* Sn4S2SeTe in Pm: optB88-vdW theoretical Eg^dir 0.904 eV
* LiAg₅F₆ in P-3m1, no. 164: PBEsol (remark: doubtful: it includes the strain energy of another functional's geometry) heat of formation -1.17 eV per atom
* SnTi₂PbO₆ in P4/mmm, no. 123, at 6 GPa: PBEsol unit-cell edge length a 3.869 Å, cell parameter along the c axis 7.737 Å, mass density 7.421 g cm⁻³, average nearest-neighbor distance 2.091 Å, shortest Sn nearest-neighbour distance 2.722 Å, maximum first-shell bond length around tin 2.736 Å
* Mn2CoNi in Pmmm, -2% biaxial strain in the (001) plane: PBEsol unit-cell edge length a 2.408 Å, b-axis lattice constant 3.453 Å, cell parameter along the c axis 4.978 Å, mass density 9.128 g cm⁻³, average nearest-neighbor distance 2.408 Å, shortest Mn nearest-neighbour distance 2.408 Å
* GaAl3O6 in R3, +2.4% biaxial strain in the (0001) plane, other dimensions held: CHGNet 0.3.0 (machine-learned potential) elastic strain energy 15.64 meV per atom, avg. in-plane stress (+ = tension) 11.19 GPa
* Y₂La₄O₉ in C2/m, no. 12, -2.25% biaxial strain in the (001) plane: PBEsol theoretical Eg^dir 3.833 eV
* Hf₂SrBaO₆ in Imm2, no. 44: HSE06 theoretical Eg^dir 5.382 eV
* CoScCsF₆ in Imma, no. 74: r2SCAN largest on-site spin moment 2.760 μB
* NaK₅Se₃ in P-62m, no. 189: PBE unit-cell edge length a 9.012 Å, cell parameter along the c axis 4.825 Å, mass density 2.228 g cm⁻³, average nearest-neighbor distance 3.098 Å, shortest Na nearest-neighbour distance 2.748 Å, maximum first-shell bond length around sodium 2.748 Å
* K2Pb2Se5 in C2/c: PET-OMat-S (machine-learned potential) heat of formation -0.62 eV per atom
* Zn₂CuMgO₄ in P-42m, no. 111: PBEsol density of states at the Fermi energy 0.790 states/eV per atom, spin polarization ratio near the Fermi energy -99.98 %, largest on-site spin moment 0.560 μB
* CuIn4 in C2/m: r2SCAN (remark: doubtful: it relaxed to a cell whose proportions differ from the given one's by over 8%) mean atomic volume 23.1 Å³/atom
* Ag₃As in Pmm2, no. 25, -1% biaxial strain in the (001) plane: r2SCAN mean atomic volume 17.8 Å³/atom
* Nb₂Fe₂MnO₈ in C2/c, no. 15: PBE+U largest on-site spin moment 4.610 μB
* Al₂Se₂ClBr in Pmm2, no. 25, +2.4% biaxial strain in the (001) plane: PBE+D3(BJ) total (electronic + ionic) dielectric constant 25.9
* SnZr₃Ba₄O₁₂ in P4/mmm, no. 123, -2% biaxial strain in the (001) plane: PBEsol perpendicular strain ε⊥ along the (001) normal 1.137 %
* β-Sn₃N₄: r2SCAN theoretical Eg^dir 0.297 eV [lab value: Sn3N4 (γ, spinel, Fd-3m): band gap 1.55 eV]
* HgMgCl₄ in P-4m2, no. 115: B3LYP theoretical energy gap 3.97 eV
* HgCd₂STe₂ in Imm2, no. 44, -0.8% uniaxial strain along [001]: Stillinger-Weber (force field) elastic strain energy 0.274 meV per atom, uniaxial stress (tension positive) -0.352 GPa
* rocksalt ZrN: PBE mean atomic volume 12.2 Å³/atom [lab value: volume 11.99 Å³/atom (diffraction)]
* Sn₆Co₆Mg in P6/mmm, no. 191: MACE-MPA-0 (machine-learned potential) heat of formation -0.05 eV per atom
* delta-TiH₂ in Fm-3m, no. 225, -1.2% uniaxial strain along [111]: PET-MAD-S 1.6 (machine-learned potential) mean atomic volume 7.2 Å³/atom [lab value: unstrained TiH2 (Fm-3m): volume 7.42 Å³/atom (diffraction)]
* Pd₄SiGe in P-6m2, no. 187: PBEsol unit-cell edge length a 4.209 Å, cell parameter along the c axis 5.579 Å, mass density 10.21 g cm⁻³, average nearest-neighbor distance 2.538 Å, shortest Si nearest-neighbour distance 2.430 Å, maximum first-shell bond length around silicon 2.430 Å
* monoclinic LiBO₂, at 2 GPa: PW91 mean atomic volume 8.9 Å³/atom [lab value: LiBO2 (P21/c) at ambient pressure: volume 9.26 Å³/atom (diffraction)]
* AlB₅N₄P₂ in P3m1, no. 156: LDA theoretical energy gap 0.73 eV
* Zr₂S₃Se, free-standing 2D crystal: PBE theoretical Eg^dir 0.684 eV
* GaAlN2 in P3m1: SCAN theoretical Eg^dir 3.299 eV
* TaNbSb2O10 in Pm: PBE (remark: doubtful: it includes the strain energy of another functional's geometry) heat of formation -1.96 eV per atom
* rhombohedral TiBaO₃ in R3m, no. 160: PBE theoretical Eg^dir 2.953 eV [lab value: TiBaO3 (P4mm): smallest direct gap 3.05 eV (298 K, optical absorption)]
* Al₃InO₆ in Cm, no. 8, +1.6% biaxial strain in the (001) plane, other dimensions held: PBEsol (remark: doubtful) directionally averaged hole effective mass (harmonic mean) 1.643 m_0
* MgCaSrBaSi₂O₈ in P3m1, no. 156, -1.5% uniaxial strain along [0001]: rigid-ion Morse (force field) elastic strain energy 2.073 meV per atom, uniaxial stress (tension positive) -3.428 GPa
* TiSc₂SiO₇ in Cm, no. 8: PBE heat of formation -3.23 eV per atom